Calculated properties

Crystal	Space group	Case	Functional	Result	measured
GdMn$_2$Si$_2$	I4/mmm, tetragonal	-	PBEsol	a 3.855 Å; cell length c 10.27 Å; mass density 7.035 g/cm³; average nearest-neighbor distance 2.469 Å; shortest nearest-neighbor distance 2.337 Å	a = 3.947 Å (X-ray diffraction)
LaPd$_2$Al$_3$	P6/mmm, hexagonal	In$_{Al}$ center, 5.56% In doping	r2SCAN	a 5.510 Å; cell length c 4.271 Å; average distance from the dopant site to its 8 nearest neighbors 2.799 Å; atomic volume change ΔΩ/Ω$_0$ 1.038 %	-